hybrid DFT (HSE06) run on SrMg2H6 in #123 finished: elastic constant C13 = 30.89 GPa, elastic constant C33 = 84.22 GPa, elastic constant C44 = 18.27 GPa, Poisson's ratio (Hill average) = 0.254, longitudinal speed of sound in a polycrystal = 6.125 km/s, transverse speed of sound in a polycrystal = 3.516 km/s
DFT (r2SCAN) run on SnHf2SiO8 in #10 finished: volume = 11 Å³/atom
DFT (r2SCAN) run on TiMoSi2C4 in #156, at a pressure of 16 GPa (remark: without LO-TO splitting) finished: highest zone-center phonon frequency = 850 cm-1
DFT (LDA) run on calcium molybdenum oxide (CaMoO4) in #63 (remark: doubtful: it includes the strain energy of another functional's geometry) finished: formation energy = -2.8 eV/atom; vs experiment: CaMoO4 (I41/a): formation enthalpy = -1544.6 kJ/mol (298 K)
PET-OMAD-S (machine-learned potential) run on Sr2Ca2Ru4Si3Ge in #107 finished: formation energy = -0.6 eV/atom
MACE-MPA-0 (machine-learned potential) run on La2OTe2 in #72 finished: volume = 28 Å³/atom
WC run on Ge3S2Se in #123 (remark: doubtful: it includes the strain energy of another functional's geometry) finished: formation energy = -0.3 eV/atom
DFT (LDA) run on orthorhombic indium orthovanadate finished: volume = 13 Å³/atom; vs experiment: volume = 13.53 Å³/atom (diffraction)
PET-MAD-S 1.6 (machine-learned potential) run on Lu2NSeF in #12 finished: bulk modulus = 79 GPa
PET-OMat-S (machine-learned potential) run on In2Al2P3Sb in #38 finished: elastic Debye temperature = 317.2 K
r²SCAN+SOC run on Hf3VC4 in #139 finished: calculated band gap = 0.0 eV
MACE-MPA-0 (machine-learned potential) run on Zn4HgTe5 in R3m finished: shear modulus (Hill average) = 18.47 GPa, Young's modulus (Hill average) = 48.44 GPa, elastic constant C11 = 71.71 GPa, elastic constant C12 = 30.55 GPa, elastic constant C13 = 25.09 GPa, elastic constant C33 = 80.17 GPa
hybrid DFT (HSE06) run on CsKPdH2 in #107 (remark: doubtful: it includes the strain energy of another functional's geometry) finished: formation energy = -0.3 eV/atom
DFT (PBEsol) run on Zn3HgS3Te in #25, in the unit cell of Cd3HgS3Te finished: lowest optical phonon at the zone centre (negative if imaginary) = 22.20 cm⁻¹
DFT (r2SCAN) run on sodium aluminum iodide (NaAlI4) in #82 finished: volume = 47 Å³/atom; vs experiment: NaAlI4 (Pnma): volume = 41.29 Å³/atom (diffraction)
HSE12 run on In2Ga4As3NSb2 in #1 finished: calculated band gap = 0.2 eV